Simulation summary

rhombohedral Ga3AlAs3N (space group R3m, no. 160) by HSE06 => ΔEf -0.31 eV/atom
orthorhombic Sn2Ge4SiC (space group Fmm2, no. 42) by SevenNet-l3i5 (machine-learned potential) => ΔEf 0.35 eV/atom
rhombohedral vanadium aluminium carbide (space group R3m, no. 160) by vdW-DF3-opt2 (remark: doubtful: it includes the strain energy of another functional's geometry) => ΔEf -0.56 eV/atom; vs experimental value: V2AlC (P63/mmc): formation enthalpy = -188 kJ/mol, or -0.488 eV per atom (give or take 0.037, at 298 K, from a reaction's equilibrium temperature)
monoclinic HfNbSi4C6 (space group Cm, no. 8) by PET-MAD-S 1.6 (machine-learned potential) => ΔEf -0.12 eV/atom
monoclinic Rb4Sn3GeSb2Bi2 (space group Cm, no. 8) by PBEsol => ΔEf -0.27 eV/atom
hexagonal Sc3Au2Sn3 (space group P-62m, no. 189) by MS2 (remark: doubtful: it includes the strain energy of another functional's geometry) => ΔEf -0.75 eV/atom
orthorhombic aluminium orthophosphate (space group Cmmm, no. 65) by HSE06 => ΔEf -2.49 eV/atom; vs experimental value: AlPO4 (phase not stated): formation enthalpy = -1733.8 kJ/mol (single crystal, 298 K)
orthorhombic Rh2PtCuAl4 (space group C222, no. 21) by vdW-DF3-opt1 => ΔEf -0.85 eV/atom
monoclinic Y5ScN6 (space group C2/m, no. 12) by r2SCAN => ΔEf -1.98 eV/atom
orthorhombic W2Mo (space group Fmmm, no. 69) by HSE06 (remark: doubtful: it includes the strain energy of another functional's geometry) => ΔEf 0.00 eV/atom
tetragonal WRu2Cu (space group P4/mmm, no. 123) by WC (remark: doubtful: it includes the strain energy of another functional's geometry) => ΔEf 0.22 eV/atom
Cd6MgTe7 (space group R3m) by SCAN (remark: doubtful: it includes the strain energy of another functional's geometry) => ΔEf -0.55 eV/atom
tetragonal ScIrSi3 (space group I4mm, no. 107) by PBEsol => ΔEf -0.68 eV/atom
tetragonal WCoIrRh (space group I-4m2, no. 119) by PET-OMat-S (machine-learned potential) => ΔEf -0.19 eV/atom
cubic TiAgSn (space group F-43m, no. 216) by LDA (remark: not the ground state; doubtful: it includes the strain energy of another functional's geometry) => ΔEf 0.07 eV/atom
Ag2ThAu2Se4 (space group C2/m) by HSE06 (remark: doubtful: it includes the strain energy of another functional's geometry) => ΔEf -0.63 eV/atom
orthorhombic Ga4N3As (space group Pmm2, no. 25) by rMS-RPBEl (remark: doubtful: it includes the strain energy of another functional's geometry) => ΔEf -0.12 eV/atom
orthorhombic Mo2IrNi (space group Pmm2, no. 25) by optB86b-vdW => ΔEf -0.18 eV/atom
Ir2Ni4In2BC (space group I4/mmm) by MACE-MPA-0 (machine-learned potential) => ΔEf -0.12 eV/atom
ZrRhAs (space group F-43m) by RPA@r2SCAN => ΔEf -1.08 eV/atom
HfTiZnIn (space group P4mm) by MS-B86bl => ΔEf -0.21 eV/atom
trigonal W2V4C5Si (space group P3m1, no. 156) by r2SCAN => ΔEf -0.21 eV/atom
orthorhombic Li3SbSe2Te2 (space group Cmm2, no. 35) by r2SCAN => ΔEf -0.72 eV/atom
rhombohedral In3Al2NSb4 (space group R3m, no. 160) by PET-OMat-S (machine-learned potential) => ΔEf 0.01 eV/atom
V5Ga (space group Cmmm) by optB88-vdW => ΔEf -0.11 eV/atom
tetragonal HfSn2 (space group I4/mcm, no. 140) by r2SCAN => ΔEf -0.13 eV/atom
rhombohedral Mg3Rh3In (space group R-3m, no. 166) by PET-OMat-S (machine-learned potential) => ΔEf -0.47 eV/atom
trigonal Ag3CuAl2 (space group P3m1, no. 156) by HSE06 => ΔEf 0.03 eV/atom
TaNb3Se2 (space group P4mm) by vdW-DF3-opt2 => ΔEf -0.54 eV/atom
tetragonal CdSn4SeTe4 (space group I4mm, no. 107) by optB88-vdW => ΔEf -0.33 eV/atom
Fr2K2OCl2 (space group I4/mmm) by r2SCAN+D3(BJ)-ATM => ΔEf -1.81 eV/atom
cubic WRh3 (space group Pm-3m, no. 221) by AM05 => ΔEf -0.24 eV/atom